DFT results

NaLiSn2Cl6 in R3, No. 146
functional: HISS+SOC
remark: without LO-TO splitting
highest zone-center phonon frequency: 286 cm-1

NaBiW2O8 in I-4
functional: DFT (r2SCAN)
remark: without LO-TO splitting
highest zone-center phonon frequency: 917 cm-1
lab value: NaBiW2O8 (alloy, I41/a): highest zone-centre phonon 910 cm⁻¹ (Raman)

PdP2O6 in Pmna, No. 53, [100] axis strained uniaxially by -1.5%
functional: hybrid DFT (HSE06)
remark: without LO-TO splitting
highest zone-center phonon frequency: 1235 cm-1

Ca2CN2F2 in P-3m1
functional: DFT (r2SCAN)
remark: without LO-TO splitting
highest zone-center phonon frequency: 2180 cm-1

Lu2AlGaW2O12 in P-3, No. 147
functional: PET-OMAD-S (machine-learned potential)
remark: without LO-TO splitting
highest zone-center phonon frequency: 948 cm-1

MgAc2O4 in I4/mmm, No. 139
functional: MACE-MPA-0 (machine-learned potential)
remark: without LO-TO splitting
highest zone-center phonon frequency: 621 cm-1

ScIrGa in P-6m2, No. 187
functional: HSEsol+SOC
remark: without LO-TO splitting
highest zone-center phonon frequency: 261 cm-1

LaCo3Pd2 in Cmmm, No. 65, [010] axis strained uniaxially by -3%
functional: DFT (PBEsol)
remark: without LO-TO splitting
highest zone-center phonon frequency: 300 cm-1

Y2SiSe in I41/amd
functional: DFT (PBEsol)
remark: without LO-TO splitting
highest zone-center phonon frequency: 290 cm-1

RhSn2 in I4/mcm, No. 140, (001) in-plane biaxial strain of +2%, no out-of-plane cell relaxation
functional: DFT (PBEsol)
remark: without LO-TO splitting
highest zone-center phonon frequency: 222 cm-1

YZrIr2Al in I-4m2, No. 119, uniaxial [001] strain of +2.4%, laterally clamped
functional: hybrid DFT (HSE06)
remark: without LO-TO splitting
highest zone-center phonon frequency: 339 cm-1

tetradymite-type Sb2SeTe2
functional: r2SCAN+rVV10
remark: without LO-TO splitting
highest zone-center phonon frequency: 184 cm-1
lab value: highest zone-centre phonon 168 cm⁻¹ (rhombohedral tetradymite-type, 300 K, polarised micro-Raman)

Ca4BiTe2Br in I4/mmm, No. 139, under 1.5 GPa pressure
functional: DFT (PBEsol)
remark: without LO-TO splitting
highest zone-center phonon frequency: 194 cm-1

HgPdAu6 in I4/mmm, No. 139
functional: BLYP
remark: without LO-TO splitting
highest zone-center phonon frequency: 137 cm-1

CsRbSbF5 in Amm2, No. 38, under biaxial strain of -0.8% in the (100) plane
functional: DFT (r2SCAN)
remark: without LO-TO splitting
highest zone-center phonon frequency: 539 cm-1

Ga2AlP2Sb in P3m1
functional: DFT (PBEsol)
remark: without LO-TO splitting
highest zone-center phonon frequency: 418 cm-1

MoPt3 in Pmmn, No. 59, under biaxial strain of -0.8% in the (100) plane
functional: DFT (r2SCAN)
remark: without LO-TO splitting
highest zone-center phonon frequency: 197 cm-1

BaPdSnSi2 in I4mm, No. 107
functional: SevenNet-l3i5 (machine-learned potential)
remark: without LO-TO splitting
highest zone-center phonon frequency: 269 cm-1

Hg8S3SeTe4 in P3m1, No. 156
functional: Stillinger-Weber (force field)
remark: without LO-TO splitting
highest zone-center phonon frequency: 327 cm-1

Cs2NaGaF6 in Fm-3m
functional: GAM
remark: without LO-TO splitting
highest zone-center phonon frequency: 453 cm-1

RbH2I in Pmmn, No. 59
functional: r2SCAN+D3(BJ)
remark: without LO-TO splitting
highest zone-center phonon frequency: 4342 cm-1

Al6BAs7 in R3m, No. 160
functional: DFT (PBEsol)
remark: without LO-TO splitting
highest zone-center phonon frequency: 623 cm-1

MgScIrNi in F-43m, No. 216
functional: hybrid DFT (HSE06)
remark: without LO-TO splitting
highest zone-center phonon frequency: 315 cm-1

RbCdAsBr3Cl3 in P1
functional: DFT (PBEsol)
remark: without LO-TO splitting
highest zone-center phonon frequency: 238 cm-1